First-principles data

ωB97M-V//ωB97X-D3(BJ) gives the dissociative attachment of a free electron to TiCl2(OH)2 (gas phase, products TiCl(OH)2⁻ and Cl) (remark: not checked against measurements; a ground state's spin is unsure) an E_th (thermochemical, 0 K) of 3.19 eV.
harmonic transition-state theory on RPBE//rev-vdW-DF2 gives Mo–H bond scission of MoH* to Mo* + H* over the Si termination of Mo5Si3(110) (remark: the saddle has no imaginary mode on a rigid slab; DFT didn't follow the whole path) a log10 of the rate constant of the forward reaction in s⁻¹ at 200 °C of 12.4, a log10 of the rate constant of the forward reaction in s⁻¹ at 300 °C of 12.5 and a log10 of the rate constant of the forward reaction in s⁻¹ at 400 °C of 12.7.
r2SCAN-D4//ωB97X-D3(BJ) gives gas-phase negative ion formation via e⁻ + SeO2(OH) → SeO(OH) + O⁻ (remark: not checked against measurements) an E_th (thermochemical, 0 K) of 1.29 eV.
r2SCAN with semicore states predicts that an O atom (bonded to 4 In at 2.12 to 2.41 Å) in non-crystalline In–Ga–Zn oxide with [In]:[Ga]:[Zn] = 3:1:1 (quenched sample no. 2, free of defects) (remark: such values missed their lab check; a learned potential made the glass) has a ¹⁷O quadrupole coupling constant (C_Q) of 3.22 MHz.
BEEF-vdW on rescaled rev-vdW-DF2 geometries gives one P atom replacing one Si atom 4.4 Å under the Si-terminated (112) face of MoSi2 in its tetragonal form (remark: the same calculation in rev-vdW-DF2 missed its lab check on pure metals) an energy change on replacing one silicon atom with phosphorus drawn from gaseous PH3 less 3/2 H2, the removed atom going to solid silicon of -0.10 eV.
HSE06 on r2SCAN+rVV10 geometries gives antipolar orthorhombic (Pbca) HfO2 with Ca on 3.12% of the cation sites and compensating vacancies on 1.56% of the O sites (clamped to the polar phase's (001) plane at -2% biaxial strain, in its own lowest orientation, one quasi-random Hf31CaO63 cell) (remark: not checked against measurements) a shift of the highest occupied level from its position in the polar Pca2_1 film, using anion alignment of -0.13 eV and a conduction band edge relative to that of the polar Pca21 film, with levels aligned at the anions of 0.14 eV.
DLPNO-CCSD(T)/CBS//B3LYP-D4 plus ωB97M-V/SMD solvation with no outer waters gives the aqueous equilibrium [VO2(H2O)4]⁺ + H2O2 ⇌ [VO(O2)(H2O)4]⁺ + H2O (ligand, in any protonation state: peroxide) (remark: not checked against measurements, and ωB97M-V/SMD's mean absolute error on binding constants is 8.1 log units) a decimal logarithm of the equilibrium constant K at 25 °C of 5.4.
RPBE on r2SCAN+rVV10 geometries gives individual W atom on a free-standing 1H-MoS2 monolayer in which O occupies one S site of the upper S plane (remark: the same calculation in r2SCAN+rVV10 missed its lab check; the atom pulls one of the sheet's from its place) an E_TS − E_free atom for penetration through the sheet of 0.09 eV and an energy relative to an adatom on the pristine sheet at the transition state for passing through of 1.40 eV.
r2SCAN + transition-state theory with a kT/h prefactor gives Si DB with Si_2O backbonding near the interface of HfO2/SiO2/Si(001) (0.5 Å into the Si from interface 4, the lower (001) face of Si against SiO2, total charge 0, reaction: Si-H + NH3 → Si-NH2 + H2) (remark: one path at one site in one model; the products have a lower arrangement; not checked against measurements) a log10(k_reverse [s⁻¹]) at 125 °C, incl. ZPE of -0.3 and a log10(k_reverse [s⁻¹]) at 400 °C, incl. ZPE of 5.3.
ωB97M-V//ωB97X-D3(BJ) predicts that bond cleavage in gaseous TaS2⁻ yielding TaS⁻ and a neutral S atom (remark: not checked against measurements; spin-contaminated) has a 0 K dissociation energy of 6.40 eV.
optB88-vdW//rev-vdW-DF2 gives the reaction CHNH* → CNH* + H* on Si-terminated tetragonal WSi2(112) (remark: not checked against measurements; the surface itself rearranges) an energy of reaction with all species adsorbed separately of -0.03 eV.
PBE0-D3(BJ)/SMD//B3LYP-D4 with no outer waters predicts that the aqueous conversion of [Sb(C2H3O2)(OH)2(H2O)] (seesaw, singlet, ligand bound by 1 carboxyl O) to [Sb(C2H3O2)(OH)2] (trigonal pyramidal, singlet, ligand bound by 1 carboxyl O) (balanced by liquid water; ligand, in any protonation state: acetate) (remark: not checked against measurements) has a ΔG° at 25 °C of -8.2 kJ/mol.
r2SCAN with HSE06 band edges predicts that P on N's site in β-Si3N4 in P63/m (on the 6h site with 3 Si neighbours at a mean 1.74 Å) (remark: a charge may not be stable; the carriers may be the host's own; the host's gap may be too narrow) has a trap level E_t − E_v (2+/+) of 0.04 eV and a trap depth E_c − E_t (2+/+) of 5.72 eV.
DFT (r2SCAN) predicts that hexagonal Pd5Ca in #191 has a cell parameter a of 5.2953 angstrom and a cell length c of 4.4236 angstrom. Experimentally, it has a = 5.147, c = 4.224 Å (diffraction).
r2SCAN+rVV10 gives monoclinic (P21/c) Hf0.5Zr0.5O2 with La on 12.5% of the cation sites and Nb on 12.5% of the cation sites (stress-free, one quasi-random Hf12Zr12La4Nb4O64 cell) (remark: not checked against measurements) an energy relative to the polar orthorhombic Pca2_1 phase of 10.0 meV per formula unit.
a collision-limit estimate on ωB97M(2)//PBE0-D3(BJ) gives the gas-phase reaction GaMe2(SMe) → GaMe2 + SMe (remark: not checked against measurements) a log10 of the upper limit to the high-pressure-limit rate constant (s⁻¹) at 200 °C of -20.5, a log10 of the upper limit to the high-pressure-limit rate constant (s⁻¹) at 300 °C of -13.7 and a log10 of the upper limit to the high-pressure-limit rate constant (s⁻¹) at 400 °C of -8.9.